Computed values

NaYZn2Ga2 [P-3m1] / SevenNet-l3i5 (machine-learned potential) / lowest optical phonon at the zone centre (negative if imaginary) 84.89 cm⁻¹
NiRhAl4 [P3m1] / PET-OMat-S (machine-learned potential) / volume 14 Å³ per atom
Ta11W [Cmmm], +3% biaxial strain in the (001) plane / DFT (r2SCAN) / longest distance from W to its first shell of neighbours 2.862 Å / strain normal to the (001) plane -3.361 %
AsO2 [C2/m] / r²SCAN+D3(BJ) / volume 12 Å³ per atom [lab value: AsO2 (Pnma): volume 13.63 Å³/atom (diffraction)]